{"formula": "indium monotelluride", "sg": "P-6m2, hexagonal", "case": "on the lattice of InSe", "xc": "PBE+D3(BJ)", "remark": "without LO-TO splitting", "top optical phonon [cm⁻¹]": 238}
{"formula": "cubic boron nitride", "xc": "PET-OMAD-S (machine-learned potential)", "volume [Å³ per atom]": 5.9, "experiment": "volume = 5.91 Å³/atom (diffraction)"}
{"formula": "Ba2ZrTiO6", "sg": "Amm2, orthorhombic", "xc": "DFT (PBE)", "volume [Å³ per atom]": 14.6}
{"formula": "Ru2NiAl", "sg": "Fm-3m, cubic", "xc": "SevenNet-l3i5 (machine-learned potential)", "bulk modulus [GPa]": 238}
{"formula": "rutile palladium(II) fluoride", "xc": "DFT (PBE)", "volume [Å³ per atom]": 14.1, "experiment": "volume = 13.64 Å³/atom (diffraction)"}
{"formula": "Cu2ZnSnO4", "sg": "P-3m1, trigonal", "xc": "DFT (LDA)", "density of states within about 0.2 eV of the Fermi level [states/eV per atom]": 0.556}
{"formula": "Cu2SnGeO6", "sg": "R3", "xc": "DFT (PBEsol)", "volume [Å³ per atom]": 10.3}
{"formula": "HfTi4N5", "sg": "R-3m", "case": "-2% biaxial strain in the (0001) plane", "xc": "DFT (PBEsol)", "density of states within about 0.2 eV of the Fermi level [states/eV per atom]": 0.408, "energy relative to the unstrained cell [meV/atom]": 13.31, "mean in-plane stress, positive in tension [GPa]": -11.07}
{"formula": "CaSrHf2O6", "sg": "Pmm2, orthorhombic", "xc": "MACE-MPA-0 (machine-learned potential)", "energy of formation [eV per atom]": -3.49}
{"formula": "HfSnS4", "case": "freestanding sheet, on the lattice of TiSnS4", "xc": "DFT (PBE)", "electron affinity [eV]": 6.18}
{"formula": "NiAgCu2", "sg": "R-3m", "xc": "EAM (force field)", "bulk modulus [GPa]": 115}
{"formula": "GeSi4", "sg": "Cm, monoclinic", "case": "+0.5% biaxial strain in the (100) plane", "xc": "GFN1-xTB (tight binding)", "energy relative to the unstrained cell [meV/atom]": 0.545, "mean in-plane stress, positive in tension [GPa]": 0.777}